DFT results

DFT-PBEsol predicts that cubic Cs₂AgBiBr₆ (Fm3̄m, No. 225) has a calculated smallest direct gap of 2.223 eV. Experiment gives Cs2AgBiBr6 (Fm-3m) a smallest direct gap of 2.5 eV (film, optical absorption).
DFT (LDA) predicts that AgCd (Pm-3m) (-2.4% uniaxial strain along [111]) has a resistivity times mean free path, ρλ (in the basal plane) of 8.779 10⁻¹⁶ Ω m², a resistivity times mean free path, ρλ (along c) of 8.656 10⁻¹⁶ Ω m² and a uniaxial stress, positive in tension of -5.568 GPa.
DFT-PBEsol predicts that A15 V₃Ge (remark: without LO-TO splitting) has a highest zone-center phonon of 279 cm-1.
vdW-DF-cx gives cubic Rb (Im3̄m, No. 229) (+2.4% biaxial strain in (111), no Poisson relaxation) a calculated band gap of 0.00 eV. Measurements on unstrained Rb (Im-3m) find a band gap of 0 eV (a metal, no gap).
PBE+D4 predicts that AlAs (-1.6% (110) biaxial strain) has a hole mass (harmonic mean over directions) of 0.249 m_e, an energy relative to the unstrained cell of 5.641 meV/atom and a mean in-plane stress, positive in tension of -2.462 GPa.
DFT-PBEsol gives tetragonal InBN₂ (P4̄m2, No. 115) (-1% (110) biaxial strain) a bulk modulus of 230 GPa.
DFT (r2SCAN) gives L11 PtCu (+3% (0001) biaxial strain) a resistivity times mean free path, ρλ (along c) of 18.87 10⁻¹⁶ Ω m², an energy relative to the unstrained cell of 25.74 meV/atom and a mean in-plane stress, positive in tension of 9.602 GPa.
PBEsol on HSE06 bands + SOC predicts that rhombohedral GeC (R3̄m, No. 166) (+2.4% (0001) biaxial strain) (remark: doubtful) has a hole mobility at 300 K (mean over directions) of 545.3 cm²/(V s), a hole mobility at 300 K (in the strained plane, on average) of 759.0 cm²/(V s) and a hole mobility at 300 K (normal to the strained plane) of 118.1 cm²/(V s).
DFT-PBEsol gives tetragonal LaCo₂B₂ (I4/mmm, No. 139) (+3% strain applied along the [001] axis) a density of states within about 0.2 eV of the Fermi level of 0.450 states/eV per atom, a Drude plasma energy (mean over directions) of 3.868 eV, a Drude plasma energy (in the basal plane) of 3.619 eV, a Drude plasma energy (along c) of 4.321 eV, a resistivity times mean free path, ρλ (mean over directions) of 13.66 10⁻¹⁶ Ω m² and a resistivity times mean free path, ρλ (in the basal plane) of 15.25 10⁻¹⁶ Ω m².
DFT-PBEsol gives epsilon-FeSi (P2₁3, No. 198) (at 6 gigapascals) a volume of 10.4 Å³/atom.
DFT-PBE predicts that MgZnSe2 (P3m1) (remark: without LO-TO splitting) has a highest zone-center phonon of 281 cm-1.
DFT-PBEsol gives AlB2-type TaB₂ (P6/mmm, No. 191) (remark: doubtful) a resistivity at 300 K of 9.5 μΩ cm. Experimentally, TaB2 (P6/mmm) has a resistivity of 14 μΩ cm.